First-principles data

With revPBE, we obtain for FeCoO₂ in P4/mmm, tetragonal (remark: not the ground state) a density of electronic states g(E) within roughly 0.2 eV on either side of the Fermi level of 0.787 states/eV per atom, an average Fermi velocity of 1.345 10⁵ m/s, a spin polarization ratio near the Fermi energy of -91.10 % and a largest local magnetic moment (spin contribution) of 3.715 μB.

Calculations on the cotunnite-type calcium hydride(100) surface (5.9 Å film) with DFT-PBE yield an ionization potential of 5.50 eV.

With DFT-PBE, we obtain for substitutional Ir (Ir_Pd) in palladium in Fm3̄m, cubic (1 in 27) (remark: doubtful: the average over energy may be far from the value at the Fermi level itself, and can even change the other way) a density of electronic states g(E) within roughly 0.4 eV on either side of the Fermi level of 1.563 states/eV per atom.

With DFT-PBEsol, we obtain for the (001) surface of ScB12 in Fm-3m (11.1 Å film) a work function Φ of 5.45 eV.

Calculations on substitutional Sb on the Si site (Sb_Si) in beta-silicon nitride in P6₃/m, hexagonal (1 in 12) with DFT-PBE (remark: doubtful) yield a ΔE_sub of 6.81 eV.

With PET-OMat-S (machine-learned potential), we obtain for body-centered cubic sodium a Voigt–Reuss–Hill shear modulus of 2.63 GPa, a Hill Young's modulus EH of 7.10 GPa, an elastic stiffness c11 of 8.94 GPa, an elastic stiffness c12 of 7.43 GPa, an elastic stiffness c44 of 5.63 GPa and a Poisson's ratio (Voigt–Reuss–Hill average) of 0.351. When Na (Im-3m) is measured, the shear modulus is 2.1 GPa (Voigt-Reuss-Hill average of measured elastic constants), the Young's modulus is 6.8 GPa (bcc, 298 K), the C11 is 7.4 GPa (bcc, single crystal, 300 K, adiabatic), the C12 is 6.1 GPa (single crystal, 300 K), the C44 is 4.3 GPa (single crystal, 298 K) and the Poisson's ratio is 0.34 (bcc, 298 K, annealed).

With DFT-PBEsol, we obtain for the (110) surface of full-Heusler NbFe2Al in Fm-3m (6.3 Å film) (remark: doubtful: it includes the strain energy of another functional's geometry) a surface energy σ of 2.90 J/m2.

Calculations on a neutral W vacancy in NbWS3Te in P3m1 (24-atom cell) with DFT-r2SCAN yield a density of electronic states g(E) within roughly 0.4 eV on either side of the Fermi level of 0.760 states/eV per atom.

Calculations on CsAuI₂Cl in I4/mmm, tetragonal with DFT-PBEsol yield a conduction-band effective mass of 0.15 m₀.

With DFT-PBEsol, we obtain for B2 IrAl in Pm-3m a unit-cell parameter a of 2.989 Å, a ρ_calc of 13.63 g/cm3, an average nearest-neighbor distance ⟨dNN⟩ of 2.589 Å and a shortest interatomic distance of 2.589 Å. Experimentally, it has a = 2.977 Å (B2) and a density of 13.709 g/cm³ (X-ray).

Calculations on the tin dioxide(0001) surface in P3₂21, trigonal (10.4 Å film) with HSE06@PBE yield a CBM depth below vacuum of 5.26 eV. Experiment gives SnO2 (P42/mnm) an electron affinity of 4.8 eV.

Calculations on substitutional vanadium on the Mo site (site 2 of 2) in TiMoN₂ in P3m1, trigonal (1 in 8) with DFT-PBEsol yield a density of electronic states g(E) within roughly 0.4 eV on either side of the Fermi level of 0.500 states/eV per atom.